formula & symmetry & system & theory & result & lab value \\
\hline
Ga & Cmce & +2.4% biaxial strain in the (100) plane & DFT-PBEsol & density of states within about 0.2 eV of the Fermi level 0.202 states/eV per atom; energy relative to the unstrained cell 5.880 meV/atom; mean in-plane stress, positive in tension 1.838 GPa & - \\
rhombohedral Mo3N2 & R3m & - & DFT-PBE & density of states within about 0.2 eV of the Fermi level 0.551 states/eV per atom & - \\
rhombohedral NiCo & R-3m & - & BLYP & density of states within about 0.2 eV of the Fermi level 1.051 states/eV per atom; mean Fermi velocity 3.526 10⁵ m/s; spin polarisation near the Fermi level -71.40 %; largest spin moment on one atom 1.578 μB & NiCo (alloy, Fm-3m): ordered moment 1.8 μB (for Co, neutron diffuse scattering) \\
tetragonal InCo6ScN2 & P4/mmm & -3% biaxial strain in the (001) plane & DFT-PBEsol & density of states within about 0.2 eV of the Fermi level 0.744 states/eV per atom; spin polarisation near the Fermi level -17.53 %; largest spin moment on one atom 0.807 μB; energy relative to the unstrained cell 26.82 meV/atom; mean in-plane stress, positive in tension -13.37 GPa & - \\
TiSe2 & - & two-dimensional crystal & DFT (LDA) & density of states within about 0.2 eV of the Fermi level 0.315 states/eV per atom & - \\
tetragonal FeCuOTe & P4/nmm & +2.4% biaxial strain in the (001) plane, other dimensions held & rev-vdW-DF2 & density of states within about 0.2 eV of the Fermi level 0.955 states/eV per atom; spin polarisation near the Fermi level -54.53 %; largest spin moment on one atom 3.272 μB; energy relative to the unstrained cell 11.73 meV/atom; mean in-plane stress, positive in tension 4.189 GPa & - \\
monoclinic MoTiS4 & Pm & - & optB88-vdW & density of states within about 0.2 eV of the Fermi level 0.619 states/eV per atom & - \\
monoclinic ordered Hf0.5Ti0.5C & C2/m & - & DFT-r2SCAN & density of states within about 0.2 eV of the Fermi level 0.126 states/eV per atom & - \\
monoclinic PtNi2Co2Si3 & Pm & - & DFT-PBEsol & density of states within about 0.2 eV of the Fermi level 0.691 states/eV per atom; spin polarisation near the Fermi level -15.62 %; largest spin moment on one atom 0.807 μB & - \\
rhombohedral CuSbS2 & R3m & at 4 GPa & DFT-PBEsol & density of states within about 0.2 eV of the Fermi level 0.561 states/eV per atom; mean Fermi velocity 5.021 10⁵ m/s & - \\
face-centered cubic Ni & - & - & DFT-PBEsol & density of states within about 0.2 eV of the Fermi level 1.655 states/eV per atom; mean Fermi velocity 2.867 10⁵ m/s; spin polarisation near the Fermi level -79.80 %; shear modulus (Hill average) 109.9 GPa; Young's modulus (Hill average) 284.6 GPa; elastic constant C11 322.6 GPa & shear modulus 77 GPa (annealed), Young's modulus 206 GPa (fcc), C11 250 GPa (298 K) \\
InPtZn & Imma & +2.4% uniaxial strain along [001], other dimensions held & LDA (VWN) & density of states within about 0.2 eV of the Fermi level 0.335 states/eV per atom & - \\
rock-salt VN & Fm-3m & - & DFT (LDA) & density of states within about 0.2 eV of the Fermi level 0.774 states/eV per atom; mean Fermi velocity 4.563 10⁵ m/s & - \\
tetragonal HfSrB4C4 & P4/m & - & DFT-PBEsol & density of states within about 0.2 eV of the Fermi level 0.088 states/eV per atom & - \\
tetragonal CrWCN & I-4m2 & - & AM05 & density of states within about 0.2 eV of the Fermi level 0.660 states/eV per atom; spin polarisation near the Fermi level 20.99 %; largest spin moment on one atom 1.915 μB & - \\
NbMo & Cmmm & -3% biaxial strain in the (001) plane, other dimensions held & DFT (LDA) & density of states within about 0.2 eV of the Fermi level 0.548 states/eV per atom; mean Fermi velocity 8.714 10⁵ m/s; energy relative to the unstrained cell 54.61 meV/atom; mean in-plane stress, positive in tension -18.87 GPa & - \\
HfTi3Si4 & Pm & - & DFT-r2SCAN & density of states within about 0.2 eV of the Fermi level 0.264 states/eV per atom & - \\
Li3Ag & Fm-3m & - & WC & density of states within about 0.2 eV of the Fermi level 0.384 states/eV per atom; mean Fermi velocity 7.346 10⁵ m/s & - \\
Ag3AuCu2Sn2 & Amm2 & -2.25% biaxial strain in the (001) plane, other dimensions held & PBE+D3(BJ) & density of states within about 0.2 eV of the Fermi level 0.254 states/eV per atom & - \\
Ir3Cu3Al2 & R-3m & - & vdW-DF-cx & density of states within about 0.2 eV of the Fermi level 0.648 states/eV per atom & - \\
trigonal Nb2SSe2Te & P3m1 & - & PBE+D3(BJ) & density of states within about 0.2 eV of the Fermi level 1.015 states/eV per atom & - \\
ReWSe4 & - & two-dimensional crystal, on the lattice of WReS4 & DFT-r2SCAN & density of states within about 0.2 eV of the Fermi level 0.421 states/eV per atom & - \\
cubic Ga2CoLi & Fm-3m & - & DFT-r2SCAN & density of states within about 0.2 eV of the Fermi level 0.510 states/eV per atom; mean Fermi velocity 5.868 10⁵ m/s; shear modulus (Hill average) 59.47 GPa; Young's modulus (Hill average) 153.6 GPa; elastic constant C11 156.7 GPa; elastic constant C12 105.4 GPa & - \\
hexagonal Hg5La & P6/mmm & - & DFT-PBE & density of states within about 0.2 eV of the Fermi level 0.475 states/eV per atom & - \\